First-principles data

Task: estimate the PET-MAD-S 1.6+D3(BJ) (machine-learned potential) result for ordered RbNaLiSb0.5P0.5 (Pm) (remark: without LO-TO splitting).
Answer: highest optical phonon frequency at Γ 543 cm^-1

Task: estimate the DFT (PBEsol) result for KPrS2 (R-3m) (+1.6% biaxial strain in (0001), no Poisson relaxation).
Answer: total magnetic moment per atom 0.50 Bohr magnetons per atom

Task: estimate the MS1 result for POBr3 (Aem2) (remark: doubtful: it includes the strain energy of another functional's geometry).
Answer: E_form -0.83 eV/atom
Experimentally, POBr3 (Pnma) has a formation enthalpy of -109.6 kcal/mol (relative to white phosphorus).

Q: What does hybrid DFT (HSE06) give for Cs2PbF6 (Fm-3m) (with the lattice vectors of Cs2SnF6)?
A: The computed E_gap is 5.83 eV.

Task: estimate the HSE06+D3 result for BiZnPTe (R-3m) (+1% biaxial strain in the (0001) plane, other dimensions held).
Answer: computed E_gap 0.98 eV

Q: What does DFT (PBEsol) give for Pd2Pt2Cu (Cmcm) (remark: without LO-TO splitting)?
A: The highest optical phonon frequency at Γ is 236 cm^-1.

Task: estimate the AM05 result for HfZrTaO6 (Cmmm).
Answer: N(E) within ~0.4 eV of EF 0.514 states/eV per atom

Q: What does r2SCAN+D3(BJ) give for C4H12Sb10S8 (P-1) (under 2 GPa)?
A: The direction-averaged hole mass mh (harmonic mean) is 1.086 m_e.

Q: What does DFT (PBEsol) give for Mn3Cu2Ag3 (Immm)?
A: The N(E) within ~0.2 eV of EF is 0.705 states/eV per atom, the spin polarization near the Fermi level is -60.31 % and the largest local spin magnetic moment μ_spin is 3.746 μ_B.

Task: estimate the hybrid DFT (HSE06) result for ramsdellite TiO2 (Pnma) (+3% axial strain along [010] at fixed cross-section).
Answer: computed E_gap 4.04 eV
Experimentally, unstrained TiO2 (I41/amd) has an optical gap of 3.2 eV (the edge, not the first allowed direct transition, at room temperature, by optical absorption).

Q: What does SevenNet-l3i5 (machine-learned potential) give for WNb6 (I4/mmm)?
A: The volume per atom is 18.0 Å³/atom.

Q: What does DFT (PBEsol) give for ScTi2FeO6 (R3)?
A: The total magnetic moment per atom is 0.30 Bohr magnetons per atom.

Q: What does DFT (r2SCAN) give for MnTe (I4/m)?
A: The volume per atom is 27.0 Å³/atom.
Experiment gives MnTe (P63/mmc) a volume of 26.62 Å³/atom (diffraction).

Q: What does DFT (PBEsol) give for TaPt (Pm-3m) (remark: doubtful: two programs disagree under PBEsol)?
A: The real refractive index (589 nm) is 0.673, the real refractive index (193 nm) is 1.935 and the optical constant k at λ = 193 nm is 2.889.

Q: What does PET-OMat-S+D3(BJ) (machine-learned potential) give for La2GeI2 (R-3m) (under 8 GPa)?
A: The volume per atom is 30.2 Å³/atom.
Measurements on La2GeI2 (R-3m) at ambient pressure find a volume of 37.51 Å³/atom (diffraction).

Task: estimate the DFT (PBEsol) result for MnPd2 (Pnma).
Answer: a 5.397 Å, b-axis lattice constant 3.931 Å, c 8.040 Å, mass per unit volume 10.43 g/cm3 and mean NN distance 2.655 Å

Task: estimate the LAK result for BaRuO4 (I4_1/a) (remark: not the ground state).
Answer: computed E_gap 0.92 eV

Q: What does DFT (r2SCAN) give for ordered CdSiP0.5As1.5 (P1) (P1-ordered, unlike-pair fraction 58%)?
A: The relative energy E_rel (reference: C2 ordering) is 109.6 meV atom⁻¹.

Task: estimate the DFT (PBEsol) result for Pb5HgS6 (C2/m) (biaxially strained by +0.8% in the (001) plane).
Answer: direction-averaged hole mass mh (harmonic mean) 0.301 m_e, energy relative to the unstrained structure 0.632 meV atom⁻¹ and avg. in-plane stress (+ = tension) 0.570 GPa

Q: What does hybrid DFT (HSE06) give for Pt2Ge3Se5 (R-3m)?
A: The computed E_gap is 0.00 eV.

Task: estimate the DFT (PBEsol) result for Ba4SnH10 (I4/m).
Answer: me* 0.69 m_e

Q: What does vdW-DF2 give for NiCo6Ge (P-6m2) (+1.5% biaxial strain in (0001), no Poisson relaxation)?
A: The computed E_gap is 0.00 eV.

Task: estimate the TASK result for SiCl3 (R-3) (remark: doubtful).
Answer: direction-averaged hole mass mh (harmonic mean) 2.684 m_e

Task: estimate the DFT (r2SCAN) result for B2 AgSc (Pm-3m).
Answer: volume per atom 20.0 Å³/atom
Experiment gives it a volume of 19.86 Å³/atom (diffraction).